Computed values

formula & space group & case & method & remark & result & measured \\
\hline
Ba1 Cu2 O3 & Cmmm, #65 & ε$_{biax}$ = +0.5% in the (001) plane & r2SCAN & - & longest Ba–neighbour distance in the first coordination sphere 2.808 Å; relative change in the (001) interplanar spacing -0.442 % & - \\
Mo1 Pt1 Si3 Ti1 & Amm2, #38 & - & PBEsol & - & lattice parameter a 3.272 Å; b lattice parameter 4.029 Å; c lattice constant 13.00 Å; density 8.199 g cm⁻³; mean nearest-neighbour distance 2.522 Å; shortest center-to-vertex distance in the Pt coordination polyhedron 2.366 Å & - \\
CdAsI & P21/m & - & TASK & - & electronic DOS in a window of about ±0.2 eV centered on the Fermi energy 0.175 states/eV per atom & - \\
Ni4 Si3 Sr2 & I$\bar{4}$m2, #119 & - & PBEsol+SOC & - & largest local magnetic moment (spin contribution) 0.264 μB; magnitude of the largest atomic orbital magnetic moment 0.024 μB & - \\
Be1 Cu2 S4 Si1 & I$\bar{4}$2m, #121 & - & HSE06 & - & theoretical bandgap 2.8 eV & - \\
InGa3Al4As8 & R3m & - & PBEsol & - & CBM effective mass 0.05 m_0 & - \\
Ge2 S3 Sn4 Te3 & P2/m, #10 & pressurized to 6 GPa & vdW-DF3-opt2 & - & volume 24 Å³ per atom & - \\
N3 Nb1 Sr3 & Cmcm, #63 & - & PBEsol & doubtful & hole effective mass m$_h$* harmonically averaged over directions 1.277 m_0 & - \\
Mn4 Nb5 Rh1 & P4/mmm, #123 & - & r2SCAN & - & volume 15 Å³ per atom & - \\
Bi4 Hf5 & I4/m, #87 & - & LDA & - & electronic DOS in a window of about ±0.2 eV centered on the Fermi energy 1.001 states/eV per atom & - \\
barium tin oxide & R$\bar{3}$, #148 & pressurized to 20 GPa & rigid-ion Morse (force field) & doubtful: it relaxed to a cell whose proportions differ from the given one's by over 8% & volume 14 Å³ per atom & BaSnO3 (Pm-3m) at ambient pressure: volume 13.87 Å³/atom (diffraction) \\
K1 Sc1 Te2 & P6$_3$/mmc, #194 & - & SevenNet-0 (machine-learned potential) & - & compression modulus 24 GPa & - \\
Sn3Ge12Si & R3m & +1.6% biaxial strain in the (0001) plane & r2SCAN & doubtful & energy relative to the unstrained structure 5.636 meV atom⁻¹ & - \\
Ga2 Se6 Zn3 & R3, #146 & ε$_{biax}$ = +2% in the (10$\bar{1}$0) plane & r2SCAN & - & volume 25 Å³ per atom & - \\
ordered Hf$_{0.8}$Ti$_{0.2}$SSe & P3m1, #156 & ε$_{biax}$ = +2% in the (0001) plane & PBEsol+DMFT & - & theoretical bandgap 0.4 eV & - \\
C$_6$H$_{12}$N$_3$OP & R3m, #160 & pressurized to 8 GPa & PBEsol+D3(BJ) & - & theoretical bandgap 3.9 eV & - \\
Hf2 Nb1 O8 Y1 & I$\bar{4}$m2, #119 & - & PBEsol & - & enthalpy of formation -3.0 eV atom⁻¹ & - \\
ScC$_3$O$_6$H$_3$ & R3m, #160 & - & r2SCAN & - & enthalpy of formation -1.5 eV atom⁻¹ & - \\
C1 Hf3 N2 & C2/m, #12 & C2/m-ordered, unlike-pair fraction 44% & TPSS & - & electronic DOS in a window of about ±0.4 eV centered on the Fermi energy 0.249 states/eV per atom & - \\
Ge2 Ti1 V1 & Pmm2, #25 & ε$_{biax}$ = +1.5% in the (100) plane & r2SCAN & - & longest V–neighbour distance in the first coordination sphere 2.952 Å; relative change in the (100) interplanar spacing -1.677 % & - \\
SnHfBr6 & C2/m & - & rev-vdW-DF2 & doubtful & hole effective mass m$_h$* harmonically averaged over directions 0.465 m_0 & - \\
H8Co3P2O12 & P21/c & - & r²SCAN+rVV10 & - & magnetic moment per atom 0.4 μB/atom & - \\
wurtzite manganese(II) sulfide & - & pressurized to 4.5 GPa & HSE06 & not the ground state & largest local magnetic moment (spin contribution) 4.477 μB & MnS (wurtzite, P63mc) at ambient pressure: ordered moment 5 μB (for Mn) \\
ordered In$_{0.5}$Ga$_{0.25}$Al$_{0.25}$N & Imm2, #44 & ε$_{biax}$ = +2% in the (001) plane & GFN1-xTB (tight binding) & - & volume 15 Å³ per atom & - \\
B1 Ga2 N3 & Imm2, #44 & pressurized to 5 GPa & GAM & without LO-TO splitting & highest optical phonon frequency at Γ 884 1/cm & - \\
H3 Hg1 K1 & Pm$\bar{3}$m, #221 & - & LDA & - & enthalpy of formation -0.2 eV atom⁻¹ & - \\
CO14 & R-3m & - & HSE06+D3 & doubtful: two programs disagree under rVV10 & c lattice constant 9.514 Å & - \\
niobium monosulfide & P$\bar{6}$m2, #187 & - & SCAN & - & electronic DOS in a window of about ±0.2 eV centered on the Fermi energy 0.608 states/eV per atom; avg. Fermi velocity v$_F$ 5.693 10⁵ m/s & - \\
Cd2 O8 V3 & C2/m, #12 & - & PBEsol & - & volume 12 Å³ per atom & - \\
Cr2 Hf1 N5 Ti2 & R3m, #160 & ε$_{biax}$ = -3.6% in the (10$\bar{1}$0) plane & LDA (VWN) & - & electronic DOS in a window of about ±0.2 eV centered on the Fermi energy 0.449 states/eV per atom; spin polarization P close to the Fermi level 7.31 %; largest local magnetic moment (spin contribution) 1.883 μB & - \\
Se8 Ta2 Ti1 W1 & P$\bar{6}$m2, #187 & - & HSE06+D3(BJ) & - & electronic DOS in a window of about ±0.4 eV centered on the Fermi energy 0.284 states/eV per atom & - \\
Ni2 Ru1 Si4 W2 & P3m1, #156 & - & HSE06 & - & electronic DOS in a window of about ±0.2 eV centered on the Fermi energy 0.310 states/eV per atom & - \\